Calculated properties

DFT (PBEsol) predicts that ThOS in P4/nmm, tetragonal has a theoretical band gap of 0.92 eV. Experiment gives it a band gap of 2.22 eV (single crystal, single-crystal optical absorption).

mTASK gives InSb2S4Cl in C2/m (on the r2SCAN+rVV10 structure) a theoretical band gap of 2.47 eV. Experiment gives it a band gap of 1.8 eV (UV-vis diffuse reflectance).

B3LYP gives Y3Sc2Al3O12 garnet (geometry optimized with r2SCAN) a theoretical band gap of 6.48 eV. Experiment gives it a band gap of 6.0 eV (garnet, 298 K).

HSE06 with spin-orbit coupling predicts that sillenite Bi12GeO20 (geometry optimized with r2SCAN) has a theoretical band gap of 3.28 eV. Experimentally, it has a band gap of 3.2 eV (single crystal).

optB86b-vdW predicts that cyanospinel K2Hg(CN)4 has a theoretical band gap of 5.80 eV.

B3LYP gives CsSbS2 in P21/c, monoclinic (based on the r²SCAN-rVV10 crystal structure) a theoretical band gap of 3.03 eV.

G0W0@HSE06 gives ordered In0.5Al0.5P in I-42d, tetragonal (geometry optimized with r2SCAN) a theoretical band gap of 2.69 eV. When In0.5Al0.5P (alloy, F-43m) is measured, the smallest direct gap is 2.69 eV (film, 5 K).

DFT-LDA predicts that Zn3P2S8 in P-4n2, tetragonal has a theoretical band gap of 2.09 eV. Measurements on it find a band gap of 3.12 eV (optical).